How well do first-principles methods describe SbSeI (Pnma)?

Density. Measurements give 5.88 g/cm³ (298 K, X-ray) and 5.8 g/cm³ (single crystal). Calculations give 5.69 g/cm³ with rev-vdW-DF2, 5.72 g/cm³ with optB86b-vdW, 5.653 g/cm³ with r2SCAN+D3(BJ), 5.66 g/cm³ with r2SCAN+rVV10, 5.57 g/cm³ with r2SCAN+D4, 5.89 g/cm³ with PBE+D3, 6.15 g/cm³ with HSE06+D3, 5.907 g/cm³ with PBE+D3(BJ), 5.03 g/cm³ with r²SCAN, 5.442 g/cm³ with GGA-PBEsol and 5 g/cm³ with GGA-PBE.

Band gap. Experiment gives 1.66 eV (optical gap, single crystal, 300 K, optical transmission), 1.63 eV (optical gap, optical absorption) and 1.61 eV (SbSI type). Calculations give 1.92 eV with DD-r2SCANH with spin-orbit coupling, on the r2SCAN+rVV10 structure, 1.20 eV with LDA, 2.70 eV with PBE0, 2.27 eV with evGW0, on the r2SCAN+rVV10 structure, 1.81 eV with LAK, on the r2SCAN+rVV10 structure, 1.25 eV with GGA-PBEsol, 1.99 eV with HSE, 2.12 eV with TASK, on the r2SCAN+rVV10 structure, 2.17 eV with GW (G0W0 from r2SCAN), 1.56 eV with r2SCAN-L, 1.48 eV with PBEsol with ACBN0's U's, on the r2SCAN+rVV10 structure, 2.02 eV with an optimally tuned hybrid with spin-orbit coupling, 1.26 eV with PBEsol+D3(BJ) and 1.66 eV with r²SCAN.

Formation energy. Measurements give -22.3 kcal/mol, or -0.322 eV/atom (formation enthalpy, vapour pressure measurement) and -77.31 kJ/mol, or -0.2671 eV/atom (formation enthalpy, powder, 298 K, electromotive force). Calculations give -0.35 eV/atom with r2SCAN, corrected for spin-orbit coupling, -0.325 eV/atom with GGA-PBE, -0.324 eV/atom with rev-vdW-DF2, -0.486 eV/atom with r2SCAN+D3(BJ), -0.323 eV/atom with vdW-DF3-opt2, -0.363 eV/atom with r²SCAN, -0.48 eV/atom with PET-OMat-S+D3(BJ) (machine-learned potential), -0.326 eV/atom with optB86b-vdW, -0.322 eV/atom with GGA-PBEsol, -0.345 eV/atom with PBE0, -0.329 eV/atom with BEEF-vdW, -0.488 eV/atom with LDA, -0.351 eV/atom with HSEsol and -0.341 eV/atom with HSE.